Computed values

PBE predicts that In2NAs (Pmn21) has a maximum first-shell bond length around indium of 2.292 Å.
rigid-ion Morse (force field) predicts that MnZnTiO4 (Imma) (uniaxially strained by +1.5% along [001], zero transverse strain) has a strain energy per atom of 1.663 meV atom⁻¹ and a longitudinal stress in uniaxial tension (+) or compression (−) of 3.115 GPa.
PBEsol predicts that Ag2BC2 (I4/mmm) has a N(E) within ~0.2 eV of E_F of 0.347 states/eV per atom.
PBE predicts that ScAlIn2N4 (P2/m) (biaxial ε_∥ = -1%, (001) plane) has a strain energy per atom of 3.025 meV atom⁻¹ and an average in-plane stress (tensile positive) of -4.291 GPa.
PBE predicts that Ba4GaTaO8 (C2/m) (uniaxial [100] strain of +2.4%) (remark: doubtful) has a hole effective mass m_h* harmonically averaged over directions of 3.382 m_0.
r²SCAN gives SrAl4 (I4/mmm) (+1.6% (100) biaxial strain, out-of-plane dimension fixed) (remark: without LO-TO splitting) a highest-frequency Γ mode without LO–TO splitting of 346 1/cm.
PBEsol gives TiTaO4 (P-4m2) a N(E) within ~0.2 eV of E_F of 0.730 states/eV per atom, a degree of spin polarisation around E_F of 81.68 % and a max. atomic spin moment m_s of 0.521 μ_B.
PBEsol gives ZnZrBr6 (R-3) a hole effective mass m_h* harmonically averaged over directions of 0.668 m_0.
PET-OMat-S (machine-learned potential) gives Cd2SSe (R3m) a cell volume per atom of 28.0 Å3/atom.
PBEsol gives Bi2O2Te (I4/mmm) a cell volume per atom of 19.9 Å3/atom.
PET-OMAD-S (machine-learned potential) gives ZrTiCu2 (Amm2) (-0.8% biaxial strain in the (100) plane) a cell volume per atom of 15.3 Å3/atom.
PET-OMat-S (machine-learned potential) gives moissanite-6H (silicon carbide) (biaxial ε_∥ = -1%, (10-10) plane) a cell volume per atom of 10.3 Å3/atom. Measurements on unstrained SiC (6-layer polytype, P63mc) find a volume of 10.36 Å³/atom (diffraction).
WC gives W2Ir3Co3 (Amm2) a N(E) within ~0.2 eV of E_F of 0.732 states/eV per atom, a degree of spin polarisation around E_F of 2.19 % and a max. atomic spin moment m_s of 0.402 μ_B.
PET-OMat-S (machine-learned potential) predicts that Ir3PdGeSi3 (Pm) (remark: without LO-TO splitting) has a highest-frequency Γ mode without LO–TO splitting of 396 1/cm.
HSE06@PBE predicts that InGaPAs (P-4m2) has a calculated band gap of 0.86 eV.
r2SCAN+D3(BJ) gives Ga5AlP6 (P3m1) a calculated direct gap E_g,dir of 2.191 eV.
PBE predicts that CdCo6Ge6 (P6/mmm) has a ΔE_f of -0.11 eV/atom.
PBEsol gives VCrN2 (Pmm2) a ΔE_f of -1.10 eV/atom.
r²SCAN gives Ge4STe3 (Pm) (-1% uniaxial strain along [001]) a calculated direct gap E_g,dir of 0.393 eV.
HSE06@PBE predicts that LiCdPO4 (I-4) (+0.8% biaxial strain in the (110) plane) has a calculated direct gap E_g,dir of 5.395 eV.
r²SCAN predicts that ThPt2Si2 (P4/nmm) (biaxial ε_∥ = -3%, (001) plane) has a N(E) within ~0.2 eV of E_F of 0.340 states/eV per atom, a strain energy per atom of 23.33 meV atom⁻¹ and an average in-plane stress (tensile positive) of -6.069 GPa.
PET-MAD-S 1.6 (machine-learned potential) gives Ge3Si (P3m1) (uniaxially strained by -1.5% along [0001], zero transverse strain) a strain energy per atom of 2.518 meV atom⁻¹ and a longitudinal stress in uniaxial tension (+) or compression (−) of -2.475 GPa.
r²SCAN predicts that rock-salt PbTe (Fm-3m) has a cell volume per atom of 34.9 Å3/atom. Measurements on PbTe (Fm-3m) find a volume of 33.73 Å³/atom (diffraction).
PBE gives Mn2Co3Ni3 (P-4m2) (uniaxial [001] strain of -1%) (remark: doubtful) a degree of spin polarisation around E_F of 14.94 %.